DFT results

Mg₂Ge₃O₈ (space group P6₃mc, #186) by DFT-HSE06 → computed min. direct gap 4.80 eV
CrVO4-type GaPO₄ by DFT-HSE06 → lattice thermal conductivity (LTC) along the highest-LTC direction, HSE06-BTE, 300 K 7.99 W/mK
Nb₈Ru(301) slab (space group I4/mmm, #139) by DFT-r2SCAN → electron work function 4.46 eV
BaPd₂Bi(102) slab (space group Pnma, #62) by DFT-r2SCAN → γ_surf 0.66 J/m^2
PbNi₂InO₆ (space group R3, #146) by DFT-r2SCAN → spectral width of the hyperbolic region 0.00 eV, CIELAB chroma 1, lightness index L* 57.1, CIELAB red–green component 0.00, CIE 1976 colour parameter b* 0.0, smallest principal plasma frequency ħω_p 2.06 eV
Cs₂Sn₂O₃ (space group Pnma, #62) by DFT-HSE06 → computed min. direct gap 3.45 eV, computed E_g (with SOC) 3.41 eV
Fe₃Ni₅ (space group Cmmm, #65) by DFT-r2SCAN → bulk modulus B_0 202 GPa
ordered Hf₀.₈Zr₀.₂N(100) slab (space group I4/m, #87) by DFT-r2SCAN → electron work function 2.44 eV
Hf₃Al₃N (space group Fd3̄m, #227) by DFT-r2SCAN → volume 15.9 Å³/atom
MgAg₂Cd (space group Fm3̄m, #225) by r2SCAN with the coupling to phonons → γ (r2SCAN, with SOC correction if any) 3.13 mJ/(mol K²)
BaCuO2 (space group P4/mmm) by DFT-r2SCAN → volume 15.1 Å³/atom
AlPO₄ (space group I4̄, #82) by r2SCAN+rVV10 → enthalpy of formation -2.87 eV/atom [experimental value: AlPO4 (hexagonal, P3121): formation enthalpy = -1734 kJ/mol, or -2.995 eV/atom (298.15 K)]
PbSc₂Te₄ (space group C2/m, #12), temperature: 300, carriers: electrons, doping: 19 by phonons at Γ and the response to a field (r2SCAN+rVV10) → static dielectric constant ε_s (AMSET input) 28.3, polar phonon effective energy ħω_eff 19 meV
Ag2ZnSnTe3S (space group Cm) by HSE06+D3 → volume 28.2 Å³/atom
Zn2SnGeP4 (space group I-4) by DFT-HSE06 → net magnetic moment μ 0.00 μ_B/atom
Li₄Pd₃Cu₂ (space group P1̄, #2) by DFT-r2SCAN → shear modulus of elasticity 29 GPa, Young's modulus E 77 GPa
NaGaGe₂O₆ clinopyroxene by DFT-HSE06 → computed E_gap 4.80 eV
Mn₃Co₂₀B₆ (space group Fm3̄m, #225) by DFT-r2SCAN → highest magnetic moment on any atom 3.47 μ_B, magnetization 1.54 T, unsigned degree of spin polarisation at E_F 36 %, energy of the lowest non-ferromagnetic order relative to the ferromagnetic state 26 meV per magnetic atom [experimental value: Mn3Co20B6 (alloy, Fm-3m): saturation moment per atom = 0.6931 μB (6 K, SQUID magnetometry)]
Ca₂Rh₃Bi₅ (space group Ibam, #72) by r2SCAN+rVV10 → net magnetic moment μ 0.00 μ_B/atom
Zr₃CBi (space group Cmcm, #63) by linear response in r2SCAN → λ_ep 0.40
ordered Sn₀.₂₅Ge₀.₇₅ (space group P4̄m2, #115) by r2SCAN+rVV10 → volume 25.5 Å³/atom
NaLuO₂ (space group R3̄m, #166) by DFT-r2SCAN → bulk modulus B_0 98 GPa
Cu₂InAlTe₄ (space group I4̄, #82) by HSE06+D3 → net magnetic moment μ 0.00 μ_B/atom
Fe3GeTe2 (space group P63/mmc) by DFT-r2SCAN → mass per unit volume 6.78 g/cm^3, E_hull (compound itself excluded from the hull) 34 meV/atom, cohesion energy 3.80 eV/atom, density of states at the Fermi level 0.42 per eV per atom [experimental value: density = 7.3 g/cm³ (hexagonal, calculated from X-ray cell)]
chalcopyrite ZnSiP2 (space group I-42d), temperature: 300, grain: 1 by r2SCAN+rVV10 → maximum directional lattice thermal conductivity at room temperature from the Boltzmann transport equation with r2SCAN 28.80 W/mK, κ_L (avg., isotopically pure, 300 K, r2SCAN-BTE) 29.80 W/mK, Γ_4ph/Γ_total of heat-carrying phonons at room temperature (r2SCAN, BTE) 6.0 %, r2SCAN BTE mean free path Λ_50 at 50% thermal conductivity accumulation at room temperature 528.8 nm, a-axis lattice thermal conductivity at room temperature (r2SCAN, phonon BTE) 28.80 W/mK, component of the lattice thermal conductivity tensor along b at room temperature (DFT-r2SCAN, BTE) 28.80 W/mK
TaSi (space group Pnma, #62) by r2SCAN, from the Fermi surface → average plasma frequency 5.10 eV
YTe₂(111) slab (space group P4/nmm, #129) by r2SCAN+rVV10 → γ_surf 0.45 J/m^2
C15 HfNi2 (space group Fd-3m) by the bands' velocities (r2SCAN, with PBEsol's spin-orbit correction) → Drude plasma frequency from r2SCAN, SOC-corrected where applicable 2.99 eV
Cu2Al2Te3S (space group C2) by derived from AMSET without the carriers' screening of phonons (r2SCAN's bands fitted to HSE06's, with spin-orbit coupling), and from the phonons' Boltzmann equation (r2SCAN) → peak p-type ZT at 600 K with the lattice thermal conductivity scaled from 300 K 0.242
monoclinic double perovskite Lu₂NiMnO₆ by r2SCAN+U → shear modulus of elasticity 96 GPa, Young's modulus E 248 GPa
In₂Sn(112̄) slab (space group C2/m, #12) by r2SCAN+rVV10 → γ_surf 0.42 J/m^2
Y3Au3Sb4 (space group I-43d), gap: HSE06 by Meep, on r2SCAN+rVV10 with the gap of HSE06 → mask's best-focus shift between two pitches 9.8 nm, contrast for dense lines and spaces on the mask 94.4 %